{"compound": "Mg3As2", "space_group": "Pn-3m, cubic", "system": "+2.4% biaxial strain parallel to (001)", "method": "r²SCAN", "cell volume per atom [A^3/atom]": 24, "expt.": "unstrained Mg3As2 (Pn-3m): volume = 22.70 Å³/atom (diffraction)"}
{"compound": "Al5PtNi", "space_group": "R3m, rhombohedral", "method": "EAM (force field)", "remark": "doubtful: it relaxed to a cell whose proportions differ from the given one's by over 8%", "cell volume per atom [A^3/atom]": 15}